First-principles data

| Formula | Symmetry | Case | Functional | Remark | Result | measured |
|---|---|---|---|---|---|---|
| C12H4F4Cl2O2 | P-1 | - | HSE06+D3(BJ) | - | theoretical minimum direct band gap 2.498 eV; harmonic mean of the directional hole effective masses 2.177 m_e | - |
| CdPb5S3Te3 | P3m1 | - | r²SCANh | - | theoretical minimum direct band gap 0.857 eV; median optical excitation energy 2.993 eV | - |
| LuSb2O4Cl | P4/mmm | - | HSE | - | theoretical minimum direct band gap 2.339 eV | - |
| TaNb3O8F4 | Pmm2 | - | HSEsol | - | theoretical minimum direct band gap 3.397 eV | - |
| GeSc2Se4 | - | two-dimensional (2D) nanosheet | rev-vdW-DF2 | doubtful: the gap is so narrow that the bands may be crossed or inverted | theoretical minimum direct band gap 0.703 eV | - |
| Zn4RbP3 | R-3m | in the unit cell of KZn4P3 | GGA-PBEsol | - | theoretical minimum direct band gap 0.294 eV | - |
| GaBr2I | P63/mmc | - | M05 | - | theoretical minimum direct band gap 3.742 eV | - |
| AlInMgTe4 | I-4 | - | GGA-PBEsol | - | theoretical minimum direct band gap 1.401 eV | - |
| HgLaSbS | R-3m | ε_biax = -3.6% in the (0001) plane | SOGGA11-X | - | theoretical minimum direct band gap 1.913 eV | - |
| ScSb3Se6 | R-3m | - | DFT-LDA | - | theoretical minimum direct band gap 0.214 eV | - |
| C10H18Br2N4O2Sn | P-1 | - | HSE06+D3(BJ) | - | theoretical minimum direct band gap 4.882 eV; harmonic mean of the directional hole effective masses 3.619 m_e | - |
| Pt2HfS2Se4 | P3m1 | - | HSEsol | - | theoretical minimum direct band gap 1.442 eV | - |
| VS2H | R3m | uniaxially strained by +2% along [1-100] | GW (G₀W₀@HSE06) | - | theoretical minimum direct band gap 2.923 eV | - |
| Ag2GeS3 | Cc | ε_biax = +1.5% in the (001) plane | GGA-PBEsol | - | theoretical minimum direct band gap 0.251 eV | unstrained Ag2GeS3 (Cmc21): smallest direct gap 2.13 eV (powder, UV-vis diffuse reflectance) |
| GeSi4C5 | P3m1 | in the unit cell of SnSi4C5 | r²SCAN | - | theoretical minimum direct band gap 3.380 eV | - |
| SnSrS2 | Amm2 | - | GGA-PBEsol | doubtful: the gap is so narrow that the bands may be crossed or inverted | theoretical minimum direct band gap 0.507 eV | - |
| ZnHg3S2Se2 | Cmm2 | uniaxially strained by -2% along [100] | r²SCANh | - | theoretical minimum direct band gap 0.559 eV | - |
| Nb2LiNaTe4 | P-3m1 | - | DFT-LDA | - | theoretical minimum direct band gap 1.041 eV | - |
| GaBPAs | R3m | - | rVV10 | doubtful: the gap is so narrow that the bands may be crossed or inverted | theoretical minimum direct band gap 0.337 eV | - |
| SbInO3 | Pnma | shear strain of +2.4% between the [010] and [001] directions | BEEF-vdW | - | theoretical minimum direct band gap 2.026 eV | - |
| Sc3InN4 | R3m | - | SCAN+rVV10 | - | theoretical minimum direct band gap 2.104 eV | - |
| BiTaLi6O8 | Fmm2 | - | GW (G₀W₀@PBEsol) | - | theoretical minimum direct band gap 4.289 eV | - |
| Bi2SbS2 | C2/m | ε_biax = +4.5% in the (001) plane, all other strains zero | GGA-PBEsol | - | theoretical minimum direct band gap 0.359 eV | - |
| C2H7NS | Cc | - | B1WC | - | theoretical minimum direct band gap 4.954 eV | - |
| Y6WS12 | R-3 | -1.6% biaxial strain in the (0001) plane | TASK | - | theoretical minimum direct band gap 1.247 eV | - |
| Zn4HgS2Te3 | R3m | ε_biax = +1% in the (0001) plane | HSE | - | theoretical minimum direct band gap 0.348 eV | - |
| SnCdAg2TeS2Se | Cm | uniaxially strained by +1.2% along [010] | SCAN0 | - | theoretical minimum direct band gap 1.568 eV | - |
| CsO3I | R3m | - | r²SCAN | doubtful | theoretical minimum direct band gap 3.457 eV | band gap 4.2 eV (powder) |
| Mn2CaCs2Te4 | C2/m | ε_biax = +2.4% in the (010) plane | HSE | - | theoretical minimum direct band gap 2.776 eV; highest spin moment of any atom 4.443 μB | - |
| TiSrO3 | R3m | - | GW (G₀W₀@PBE) | - | theoretical minimum direct band gap 3.882 eV | TiSrO3 (cubic perovskite, Pm-3m): smallest direct gap 3.75 eV |
| NiLa4O8 | Cmmm | uniaxially strained by -1% along [001] | GGA-PBEsol | doubtful: the cell may not be fully relaxed | theoretical minimum direct band gap 0.682 eV | - |
| tetragonal double perovskite AuAgCs2Cl6 | - | uniaxially strained by +2.4% along [001] | rSCAN | - | theoretical minimum direct band gap 0.758 eV | - |